PBE predicts that Ta3HfSe8 (space group Pmmm) (remark: doubtful: it includes the strain energy of another functional's geometry) has an E_form of -0.70 eV per atom. PBEsol gives arsenopyrite iron arsenic sulfide an E_form of -0.60 eV per atom. SevenNet-l3i5 (machine-learned potential) predicts that Co3Nb3Ge2Si (space group P-62m) has an E_form of -0.52 eV per atom. PBE predicts that pyrite-type platinum diantimonide (space group Pa-3) has an E_form of -0.46 eV per atom. As measured, it has a formation enthalpy of -159.6 kJ/mol (powder, high-temperature direct synthesis calorimetry).